- PbGe in P63mc: PET-MAD-S 1.6 (machine-learned potential) E_f 0.25 eV per atom
- ordered CrSe₀.₅Te₀.₅ in Pmn2₁, no. 31, +1.6% strain applied along the [100] axis: MACE-MPA-0 (machine-learned potential) (remark: doubtful) strain energy E_s 0.942 meV per atom, tension-positive uniaxial stress 0.897 GPa
- ordered ScIn₀.₅Ga₀.₅O₃ in Cm, no. 8: SevenNet-0 (machine-learned potential) wavenumber of the lowest-lying optical phonon at the Brillouin zone centre (negative if imaginary) 65.50 cm⁻¹
- ordered Ge₀.₆Si₀.₄ in R3m, no. 160, (0001) in-plane biaxial strain of -1.6%: PBE m_e* 0.29 m0
- Li₂S (dilithium sulfide) in Fm-3m, no. 225, in the Li₂Se lattice: PBEsol mean NN distance 2.575 Å, average distance from the S site to its 8 nearest neighbors 2.575 Å
- SnO2 in P6222: PBEsol atomic volume 23.2 Å3/atom [lab value: SnO2 (P42/mnm): volume = 11.92 Å³/atom (diffraction)]
- W3TaFe8 in P3m1: PBE (remark: doubtful) crystallographic density D_x 13.15 g/cm^3, mean NN distance 2.457 Å, lattice constant a 4.691 Å, c-axis lattice parameter 7.811 Å, average distance from the Ta site to its 16 nearest neighbors 2.805 Å
- NbVCN in P3m1, no. 156, (11-20) in-plane biaxial strain of -1.5%: PBEsol density of states within about 0.2 eV of the Fermi energy 0.516 states/eV per atom, mean magnitude of the group velocity on the Fermi surface 3.624 10⁵ m/s
- SnGe₇Si₄ in P3m1, no. 156, (0001) in-plane biaxial strain of +3%: BLYP strain energy E_s 17.92 meV per atom, average in-plane normal stress (+ tensile, − compressive) 3.567 GPa
- Al₆Se₅S, atomically thin sheet: PBEsol ionization energy 5.94 eV
- ordered GaSe₀.₂₅S₀.₇₅ in P3m1, no. 156, (0001) in-plane biaxial strain of +1.6%: PBE+D3(BJ) hole effective mass m_h* harmonically averaged over directions 0.307 m0, strain energy E_s 4.018 meV per atom, average in-plane normal stress (+ tensile, − compressive) 1.900 GPa
- Y₂InScO₆ in R3, no. 146, (10-10) in-plane biaxial strain of -3%: PET-OMat-S (machine-learned potential) atomic volume 13.1 Å3/atom
- NiCo₂Ag in I4/mmm, no. 139: SevenNet-l3i5 (machine-learned potential) isotropic shear modulus μ (Hill approximation) 65.18 GPa, VRH-averaged elastic modulus E 174.6 GPa, C11 236.2 GPa, C12 179.3 GPa, C13 145.0 GPa, C33 227.2 GPa
- Sn2CSi5 in P-42m: LDA (remark: doubtful: it includes the strain energy of another functional's geometry) E_f 0.37 eV per atom
- HfW3Mo2N6 in P-3m1, +2% biaxial strain in the (0001) plane: PBEsol (0001) out-of-plane strain -1.169 %
- In5As4Sb in I-4m2, +1.5% shear strain between [100] and [001]: r2SCAN+D3(BJ) (remark: doubtful: so small a gap may close between the k-points) calculated E_g 0.02 eV
- tetragonal ZrOS in P4/nmm, +2% biaxial strain in the (001) plane: PBE lattice constant a 3.683 Å, c-axis lattice parameter 6.296 Å, crystallographic density D_x 5.416 g/cm^3, mean NN distance 2.382 Å, min. O–1NN distance 2.216 Å, first-shell O bond distance (max.) 2.216 Å [lab value: unstrained ZrOS (cubic, P213): density = 4.87 g/cm³]
- chalcopyrite AISe in I-42d, no. 122, under an applied pressure of 1.5 GPa: PBEsol volume change -2.552 %
- Sn2Si3Ge5 in I-4m2: RPBE (remark: doubtful: it includes the strain energy of another functional's geometry) E_f 0.10 eV per atom
- CsGa7 in R-3m, +2% uniaxial strain along [0001], other dimensions held: LDA density of states within about 0.4 eV of the Fermi energy 0.205 states/eV per atom, strain energy E_s 2.486 meV per atom, tension-positive uniaxial stress 1.759 GPa
- MoFePSb in Pm, no. 6: r2SCAN density of states within about 0.2 eV of the Fermi energy 0.610 states/eV per atom, near-E_F spin polarization -5.25 %, largest local magnetic moment (spin contribution) 1.921 μ_B
- NiAl (nickel monoaluminide) in P6₃/mmc, no. 194: LDA (remark: doubtful) mean magnitude of the group velocity on the Fermi surface 6.006 10⁵ m/s
- GeP (germanium monophosphide), atomically thin sheet, under an in-plane biaxial strain of +1.5%: PET-OMAD-S (machine-learned potential) wavenumber of the lowest-lying optical phonon at the Brillouin zone centre (negative if imaginary) 60.72 cm⁻¹
- ordered Si₀.₂₅Ge₀.₇₅ in P-4m2, no. 115: PBEsol E_f 0.01 eV per atom